Task: estimate the DFT-r2SCAN result for a lead atom occupying a boron lattice site in tetragonal Cu$_2$AlBSe$_4$ in I$\bar{4}$ (1 out of 4).
Answer: calculated largest energy gap near the Fermi level 0.796 eV and calculated electronic gap between occupied and empty levels 0.000 eV

Q: What does DD-r²SCANH give for orthorhombic MgAg$_2$GaF$_7$ in Imma?
A: The calculated largest energy gap near the Fermi level is 6.688 eV and the calculated electronic gap between occupied and empty levels is 6.688 eV.

Task: estimate the DFT-HSE06 result for the neutral calcium self-interstitial in monoclinic CaY$_2$Se$_4$ in P2/m (28-atom simulation cell).
Answer: calculated largest energy gap near the Fermi level 1.976 eV and calculated electronic gap between occupied and empty levels 0.000 eV

Task: estimate the DFT-r2SCAN result for neutral phosphorus on the gallium site (site 4 of 5) in triclinic Ga$_5$AlP$_5$As in P1 (24-atom simulation cell).
Answer: calculated largest energy gap near the Fermi level 0.363 eV and calculated electronic gap between occupied and empty levels 0.000 eV

Q: What does rVV10 give for an antimony atom occupying a phosphorus lattice site in trigonal TiP$_2$O$_6$F$_2$ in P$\bar{3}$ (1 out of 6)?
A: The calculated largest energy gap near the Fermi level is 2.692 eV and the calculated electronic gap between occupied and empty levels is 2.692 eV.

Q: What does DD-RSH-CAM give for orthorhombic ScIn$_2$Al$_2$N$_5$ in Imm2?
A: The calculated largest energy gap near the Fermi level is 3.071 eV and the calculated electronic gap between occupied and empty levels is 3.071 eV.

Task: estimate the GW (G0W0 from r²SCAN) result for Al substituting for In (site 1 of 2) in monoclinic InVO4 in C2/m (1 in 4).
Answer: calculated largest energy gap near the Fermi level 5.132 eV and calculated electronic gap between occupied and empty levels 5.132 eV

Q: What does GW (G0W0 from r²SCAN) give for Re3Cl8F in Cm (far pair)?
A: The calculated largest energy gap near the Fermi level is 2.354 eV and the calculated electronic gap between occupied and empty levels is 2.354 eV.

Q: What does GW (G0W0 from r²SCAN) give for a neutral missing boron atom in rhombohedral HgB$_2$SnO$_6$ in R$\bar{3}$ (40-atom simulation cell) (remark: doubtful)?
A: The calculated largest energy gap near the Fermi level is 2.023 eV.

Task: estimate the TPSS result for a lithium atom occupying a platinum lattice site in tetragonal Ba$_3$PtO$_4$ in I4/mmm (1 out of 4).
Answer: calculated largest energy gap near the Fermi level 1.952 eV and calculated electronic gap between occupied and empty levels 0.000 eV

Task: estimate the DFT-HSE06 result for a cobalt atom occupying a ruthenium lattice site in orthorhombic RuGa$_2$ in Fddd (1 out of 16).
Answer: calculated largest energy gap near the Fermi level 0.207 eV, calculated electronic gap between occupied and empty levels 0.207 eV, total magnetic moment per cell 1 μB and maximum site-projected spin moment 1.434 μB
In experiments on undoped RuGa2 (Fddd), the optical gap is 0.85 eV (300 K, direct).

Task: estimate the DFT-HSE06 result for a gallium atom occupying a tin lattice site (next to 3 S) in rhombohedral ordered SnS$_{0.5}$Se$_{0.5}$ in R3m (1 out of 14).
Answer: calculated largest energy gap near the Fermi level 0.365 eV and calculated electronic gap between occupied and empty levels 0.000 eV

Q: What does DFT-HSE06 give for a platinum atom occupying a silicon lattice site in cubic indium disilicate (In$_2$Si$_2$O$_7$) in Fd$\bar{3}$m (1 out of 8)?
A: The calculated largest energy gap near the Fermi level is 3.540 eV and the calculated electronic gap between occupied and empty levels is 3.540 eV.

Task: estimate the HSE06+D3(BJ) result for monoclinic bismuth selenoiodide (BiSeI) in P2$_1$/m.
Answer: calculated largest energy gap near the Fermi level 1.887 eV and calculated electronic gap between occupied and empty levels 1.887 eV
When BiSeI (Pnma) is measured, the optical gap is 1.3 eV (light polarised E parallel to c).

Q: What does CAM-B3LYP give for cubic La$_5$Ru$_3$Ga$_2$ in I2$_1$3 (remark: doubtful)?
A: The calculated largest energy gap near the Fermi level is 1.968 eV and the calculated electronic gap between occupied and empty levels is 1.968 eV.

Q: What does DFT-HSE06 give for a tellurium atom occupying a phosphorus lattice site in a sheet of LiAlP$_2$S$_6$ (1 out of 8) (remark: doubtful)?
A: The calculated largest energy gap near the Fermi level is 1.267 eV.

Q: What does DFT-r2SCAN give for monoclinic In$_3$Ga$_3$PAs$_5$ in Cm?
A: The calculated largest energy gap near the Fermi level is 0.448 eV and the calculated electronic gap between occupied and empty levels is 0.448 eV.

Task: estimate the TPSSh result for cubic Ba$_2$UZnO$_6$ in Fm$\bar{3}$m.
Answer: calculated largest energy gap near the Fermi level 2.795 eV and calculated electronic gap between occupied and empty levels 2.795 eV

Q: What does DFT-HSE06 give for a bismuth atom occupying a selenium lattice site (site 4 of 6) in triclinic TeSe$_3$O in P1 (1 out of 18)?
A: The calculated largest energy gap near the Fermi level is 0.882 eV and the calculated electronic gap between occupied and empty levels is 0.000 eV.

Task: estimate the DFT-HSE06 result for a fluorine atom occupying an oxygen lattice site (site 4 of 4) in triclinic K$_6$CuSi$_2$O$_8$ in P$\bar{1}$ (1 out of 16).
Answer: calculated largest energy gap near the Fermi level 2.965 eV, calculated electronic gap between occupied and empty levels 2.965 eV, total magnetic moment per cell 1 μB and maximum site-projected spin moment 0.683 μB

Task: estimate the DFT-HSE06 result for a calcium atom occupying a scandium lattice site (site 1 of 3) in tetragonal ordered Sc$_{0.5}$Al$_{0.5}$N in P4mm (1 out of 12).
Answer: calculated largest energy gap near the Fermi level 1.224 eV and calculated electronic gap between occupied and empty levels 0.000 eV

Task: estimate the DFT-HSE06 result for a neutral missing arsenic atom (site 8 of 8) in monoclinic ordered Ga$_{0.375}$Al$_{0.625}$As in Pm (32-atom simulation cell) (remark: doubtful: the k-points may have missed a band edge, or a crossing of bands).
Answer: calculated largest energy gap near the Fermi level 0.855 eV

Task: estimate the AM05 result for a neutral missing mercury atom (site 1 of 3) in monoclinic ordered Hg$_{0.375}$Zn$_{0.625}$S in Pm (32-atom simulation cell) (remark: doubtful: the moment doesn't fit the electron count, so bands are partly filled on this k-mesh).
Answer: calculated largest energy gap near the Fermi level 1.184 eV and calculated electronic gap between occupied and empty levels 0.000 eV

Q: What does DFT-HSE06 give for a neutral missing sodium atom in trigonal NaCrSe$_2$ in P$\bar{3}$m1 (36-atom simulation cell)?
A: The calculated largest energy gap near the Fermi level is 1.092 eV, the total magnetic moment per cell is 26 μB and the maximum site-projected spin moment is 3.195 μB.

Task: estimate the DFT-HSE06 result for a potassium atom occupying a strontium lattice site in tetragonal SrPdF$_4$ in I4/mcm (1 out of 4).
Answer: calculated largest energy gap near the Fermi level 2.691 eV, calculated electronic gap between occupied and empty levels 0.000 eV, total magnetic moment per cell 1 μB and maximum site-projected spin moment 0.287 μB

Task: estimate the PBEsol0 result for a niobium atom occupying a silicon lattice site in orthorhombic Cu$_2$CdSiS$_4$ in Pmn2$_1$ (1 out of 4).
Answer: calculated largest energy gap near the Fermi level 1.940 eV, calculated electronic gap between occupied and empty levels 1.940 eV, total magnetic moment per cell 1 μB and maximum site-projected spin moment 0.710 μB
As measured, undoped Cu2CdSiS4 (wurtz-stannite, Pmn21) has a band gap of 2.45 eV (300 K, indirect).

Task: estimate the DFT-r2SCAN result for a neutral missing tungsten atom in hexagonal tungsten trioxide in P6$_3$/mcm (24-atom simulation cell).
Answer: calculated largest energy gap near the Fermi level 0.579 eV and calculated electronic gap between occupied and empty levels 0.579 eV
Experimentally, WO3 (P21/c) has a band gap of 2.7 eV (n-type).

Task: estimate the DFT-HSE06 result for tetragonal BeCu$_2$SiTe$_4$ in I$\bar{4}$2m.
Answer: calculated largest energy gap near the Fermi level 0.885 eV and calculated electronic gap between occupied and empty levels 0.885 eV

Task: estimate the DFT-r2SCAN result for a neutral Mn vacancy in Sr2MnAsO6 in I4/m (40-atom cell).
Answer: calculated largest energy gap near the Fermi level 0.336 eV and calculated electronic gap between occupied and empty levels 0.336 eV

Q: What does DFT-PBEsol give for rhombohedral TlSbO$_3$ in R$\bar{3}$?
A: The calculated largest energy gap near the Fermi level is 2.451 eV and the calculated electronic gap between occupied and empty levels is 2.451 eV.

Q: What does DFT-r2SCAN give for a germanium atom occupying a zinc lattice site in rock-salt zinc oxide in Fm$\bar{3}$m (1 out of 16)?
A: The calculated largest energy gap near the Fermi level is 0.371 eV and the calculated electronic gap between occupied and empty levels is 0.362 eV.
Measurements on undoped ZnO (P63mc) find a band gap of 3.37 eV (300 K).

Task: estimate the HISS result for fergusonite yttrium tantalate in C2/c.
Answer: calculated largest energy gap near the Fermi level 6.566 eV and calculated electronic gap between occupied and empty levels 6.566 eV
In the lab, YTaO4 (C2/c) shows a band gap of 5.0 eV (transmittance).